When a sheet of Sr2CuO2I2 is calculated with PBE, the E_vac − E_F is 6.1 eV. We ran optB88-vdW on ZrNbC2(11-20) surface (R-3m) (6.4 Å film) and found that its E_vac − E_F is 3.8 eV. We ran vdW-DF-C09 on Fe2Co2Ni(001) surface (C2/m) (16.4 Å film) and found that its E_vac − E_F is 4.0 eV. We ran WC on rutile-type nickelous fluoride(001) surface (6.1 Å film) (remark: doubtful) and found that its E_vac − E_F is 4.9 eV. When the (100) surface of ZrFePdSi2 (I-4m2) (3.9 Å film) is calculated with PBE (remark: doubtful), the E_vac − E_F is 4.5 eV. We ran PBE on NiZnInSb(11-20) surface (P3m1) (6.4 Å film) and found that its E_vac − E_F is 4.5 eV. We ran PBE on B8 aluminium arsenide(11-20) surface (9.4 Å film) and found that its E_vac − E_F is 5.2 eV. We ran PBE on a neutral Si-on-Pb antisite defect (next to 1 Si) in a sheet of Pb3SiC2 (24-atom cell) (remark: doubtful) and found that its E_vac − E_F is 4.6 eV. When HfZrCN(11-20) surface (P3m1) (4.8 Å film) is calculated with PBE, the E_vac − E_F is 3.4 eV. When bcc elemental iron(001) surface (Im-3m) (11.2 Å film) is calculated with PBEsol, the E_vac − E_F is 4.0 eV. In experiments on it, the work function is 4.67 eV ((001) face). We ran PBE on a (11-20) film of tungsten mononitride (WN) (about 7 Å thick, with Mo for the outermost W) and found that its E_vac − E_F is 4.2 eV. We ran PBEsol on ZrTiSi2(100) surface (Pmn21) (3.7 Å film) and found that its E_vac − E_F is 4.1 eV. When Ge substituting for Ga (site 4 of 4) in a sheet of Ga4Se3S (1 in 16) is calculated with SCAN (remark: doubtful), the E_vac − E_F is 4.2 eV. We ran PBEsol on the (100) surface of PtNiGeSi (Pmn21) (3.5 Å film) and found that its E_vac − E_F is 4.9 eV. When Fe2CoPt(001) surface (Cmcm) (8.1 Å film) is calculated with r2SCAN, the E_vac − E_F is 4.8 eV. When Zr2IrAuSn2(11-20) surface (R3m) (6.8 Å film) is calculated with r2SCAN, the E_vac − E_F is 4.3 eV.